Simulation summary

Task: estimate the DFT-HSE06 result for PtAuCuIn [F222].
Answer: DOS within ~0.4 eV of E_F 0.261 states/eV per atom

Q: What does DFT-HSE06 give for half-Heusler ZrPtSn (-3% axial strain in the [001] direction)?
A: The mean atomic volume is 21.2 Å3/atom.

Task: estimate the DFT-r2SCAN result for Cs1 H1 Na1 P1 [P3m1] (pressure: 3 GPa).
Answer: a-axis lattice constant 4.957 Å, unit-cell parameter c 4.489 Å, calculated density 3.265 g/cm^3, mean NN distance 2.177 Å, distance from hydrogen to the closest atom in its first coordination shell 1.435 Å and distance from H to its farthest first-shell neighbor 1.435 Å

Task: estimate the DFT (LDA) result for Al1 N1 [F-43m] (pressure: 6 GPa).
Answer: mean atomic volume 10.0 Å3/atom
Experimentally, Al1 N1 (P63mc) at ambient pressure has a volume of 10.43 Å³/atom (diffraction).